Simulation summary

- HfZrVN3 (space group Imm2), (001)-plane biaxial strain: +2%: PBEsol electronic density of states near the Fermi level (within about 0.2 eV) 0.466 states/eV per atom, spin polarisation near the Fermi level 23.08 %, maximum atom-resolved spin moment 1.280 μB, strain-induced change in total energy 12.46 meV atom⁻¹, average in-plane normal stress (+ tensile, − compressive) 9.298 GPa
- WMoSi4 (space group Cmmm), +3% biaxial strain in the (100) plane, other dimensions held: rSCAN (remark: doubtful) electronic density of states near the Fermi level (within about 0.2 eV) 0.075 states/eV per atom
- Co2PtNiSi4 (space group Pm), (001)-plane biaxial strain: -0.5%: PBE electronic density of states near the Fermi level (within about 0.2 eV) 0.308 states/eV per atom, strain-induced change in total energy 0.607 meV atom⁻¹, average in-plane normal stress (+ tensile, − compressive) -1.618 GPa
- CuGaO2 (space group P3m1): PBEsol electronic density of states near the Fermi level (within about 0.2 eV) 0.417 states/eV per atom, ⟨v_F⟩ 1.264 10⁵ m/s, maximum atom-resolved spin moment 0.077 μB
- GaGe (space group F-43m), lattice fixed to that of SnGe: PBE electronic density of states near the Fermi level (within about 0.2 eV) 0.764 states/eV per atom, ⟨v_F⟩ 5.892 10⁵ m/s
- La2AuO4 (space group I4/mmm): WC (remark: doubtful) electronic density of states near the Fermi level (within about 0.2 eV) 0.064 states/eV per atom
- TiTaC2 (space group Pmmn), [001]–[100] shear strain: +1.5%: PBEsol electronic density of states near the Fermi level (within about 0.2 eV) 0.298 states/eV per atom, strain-induced change in total energy 2.002 meV atom⁻¹, τ_shear 4.027 GPa
- PtPd3Ni2Si3 (space group Amm2), -2% [001] uniaxial strain: optB88-vdW electronic density of states near the Fermi level (within about 0.2 eV) 0.219 states/eV per atom
- GaBBi2 (space group P3m1), +0.8% biaxial strain in the (0001) plane: r²SCAN+rVV10 electronic density of states near the Fermi level (within about 0.2 eV) 0.195 states/eV per atom
- CrB2 (space group P6/mmm), lattice fixed to that of MoB2: PBEsol electronic density of states near the Fermi level (within about 0.2 eV) 0.695 states/eV per atom, ⟨v_F⟩ 2.717 10⁵ m/s, spin polarisation near the Fermi level 57.49 %, maximum atom-resolved spin moment 1.746 μB; vs experimental value: unstrained CrB2 (hexagonal C32 (AlB2-type), P6/mmm): ordered moment = 0.5 μB (single crystal, for Cr, neutron scattering)
- CrTaO2S2 (space group Cmmm), lattice fixed to that of CrVO2S2: PBE electronic density of states near the Fermi level (within about 0.2 eV) 0.369 states/eV per atom, spin polarisation near the Fermi level 39.61 %, maximum atom-resolved spin moment 2.552 μB
- Ca4SnAs (space group I4mm): PBEsol electronic density of states near the Fermi level (within about 0.2 eV) 0.893 states/eV per atom
- MnFe (space group P4/mmm), +2.4% [001] uniaxial strain: WC (remark: doubtful) electronic density of states near the Fermi level (within about 0.2 eV) 1.463 states/eV per atom, ⟨v_F⟩ 3.285 10⁵ m/s
- Pt2Si3 (space group P6_3/mmc): optB88-vdW electronic density of states near the Fermi level (within about 0.2 eV) 0.311 states/eV per atom
- MgCdTe2 (space group P4/mmm), -1.5% axial strain along [001] at fixed cross-section: PBEsol electronic density of states near the Fermi level (within about 0.2 eV) 0.241 states/eV per atom, ⟨v_F⟩ 4.300 10⁵ m/s, strain-induced change in total energy 1.836 meV atom⁻¹, tension-positive uniaxial stress -1.640 GPa
- InAlBi2 (space group Amm2): PBE electronic density of states near the Fermi level (within about 0.2 eV) 0.361 states/eV per atom, ⟨v_F⟩ 9.658 10⁵ m/s
- Hg2Sb2Te5 (space group P-3m1): PBE+D3(BJ) (remark: doubtful) electronic density of states near the Fermi level (within about 0.2 eV) 0.252 states/eV per atom
- HfTi2IrSi4 (space group Pm), (001)-plane biaxial strain: -1.5%: PBEsol electronic density of states near the Fermi level (within about 0.2 eV) 0.498 states/eV per atom, strain-induced change in total energy 4.904 meV atom⁻¹, average in-plane normal stress (+ tensile, − compressive) -3.349 GPa
- Ti3C2 (space group R3m): PBE (remark: doubtful) electronic density of states near the Fermi level (within about 0.2 eV) 0.462 states/eV per atom
- omega-phase Ti, at 12 GPa: r²SCAN electronic density of states near the Fermi level (within about 0.2 eV) 0.792 states/eV per atom
- Ti2InC MAX phase, (11-20)-plane biaxial strain: -0.75%: PBEsol electronic density of states near the Fermi level (within about 0.2 eV) 0.306 states/eV per atom, strain-induced change in total energy 1.746 meV atom⁻¹, average in-plane normal stress (+ tensile, − compressive) -2.430 GPa
- PbAl (space group R-3m): AM05 electronic density of states near the Fermi level (within about 0.2 eV) 0.473 states/eV per atom, ⟨v_F⟩ 12.39 10⁵ m/s
- Sr2FeVO6 (space group P4/mmm), at 4 GPa: PBEsol electronic density of states near the Fermi level (within about 0.2 eV) 0.263 states/eV per atom, spin polarisation near the Fermi level -33.07 %, maximum atom-resolved spin moment 2.566 μB
- α-Sn (space group Fd-3m): AM05 electronic density of states near the Fermi level (within about 0.2 eV) 0.066 states/eV per atom